According to r²SCAN, Sr2MgP2 (space group Cmc21, #36) has a mass density of 3.222 g/cm^3, an average nearest-neighbor distance of 2.770 Å, a cell length a of 4.333 Å, a unit-cell parameter b of 16.42 Å, a lattice parameter c of 7.575 Å and an avg. 1NN shell distance (P site) of 2.957 Å.

At the HSE level, Ba4SbI4Cl (space group Immm, #71) (remark: doubtful) shows an electron effective mass of 0.48 m_e.

At the MS1 level, BeCuP (space group P63mc) shows a volume per atom of 13.6 Å^3/atom.

At the HSE level, half-Heusler VCoSn (space group F-43m, #216) shows a theoretical minimum direct band gap of 1.825 eV and a harmonic average of the effective mass of holes over crystal directions of 1.313 m_e.

According to PET-OMAD-S (machine-learned potential), Mo2CSi (space group P63/mmc, #194) has an E_form of -0.21 eV/atom.

According to r²SCAN, δ-Al3Ni2 (space group P-3m1, #164) (-3% uniaxial strain along [11-20]) has a cell length a of 4.008 Å, a lattice parameter c of 4.885 Å, a mass density of 4.949 g/cm^3, an average nearest-neighbor distance of 2.403 Å, a shortest bond length from Ni to its first coordination sphere of 2.382 Å and a first-shell Ni bond distance (max.) of 2.755 Å. In experiments on unstrained Al3Ni2 (P-3m1), the density is 4.9 g/cm³. In experiments on unstrained Al3Ni2 (δ, hP5, P-3m1), a = 4.04 Å.

According to HISS, ScNbO4 (space group I41/a) has a theoretical E_gap of 5.87 eV. Experimentally, ScNbO4 (monoclinic wolframite-type, P2/c) has a band gap of 4.8 eV (powder, UV-vis diffuse reflectance).

According to r²SCAN, InGa4AlNSb5 (space group Cm, #8) has a mean distance d_avg of the 4 nearest atoms from the Sb site of 2.670 Å.

At the SevenNet-l3i5+D3(BJ) (machine-learned potential) level, NaSr2O6I (space group R-3, #148) (remark: doubtful: the cell is unstable against strain in DFT) shows a shear modulus (VRH average) of 26.09 GPa, an aggregate Young's modulus Y (VRH) of 70.48 GPa, a c11 of 123.7 GPa, a c12 of 64.49 GPa, a c13 of 47.46 GPa and a c33 of 142.9 GPa.

At the GGA-PBEsol level, Rh3AsP (space group I212121, #24) (+0.8% biaxial strain in the (100) plane) shows a volume per atom of 14.5 Å^3/atom.

At the GGA-PBEsol level, BaSrCa2Zn (space group P4/mmm, #123) shows a lowest optical-branch frequency at the BZ center (negative for an imaginary mode) of 21.58 cm-1, an ab-plane electron-phonon resistivity at 300 K of 94.59 μΩ·cm, a c-axis ρe-ph at 300 K of 91.53 μΩ·cm, a total EPC strength λ of 0.500 and a 300 K electron mean free path of 2.798 nm.

According to rVV10, BaSeSO6 (space group R3, #146) (+0.8% biaxial strain in the (0001) plane) has an E(ε) − E(0) of 0.614 meV/atom and an average in-plane stress (tensile positive) of 0.023 GPa.

At the MACE-MPA-0 (machine-learned potential) level, Ca4YScS6 (space group C2/m, #12) (remark: without LO-TO splitting) shows an ω_max(Γ) of 265 cm-1.

According to MACE-MPA-0 (machine-learned potential), YbPd2Si2 (space group I4/mmm, #139) (on the lattice of YbNi2Si2) has a lowest optical-branch frequency at the BZ center (negative for an imaginary mode) of 123.7 cm-1.

According to HSE, CsErS2 (space group R-3m) (-2.4% biaxial strain in the (0001) plane) (remark: doubtful: the run may have ended in a false, metastable or unconverged electronic or spin state) has a largest on-site spin moment of 2.932 Bohr magnetons.

According to MS1, Cd2SeTe (space group I-42d) (at 0.5 GPa) has a volume per atom of 31.7 Å^3/atom.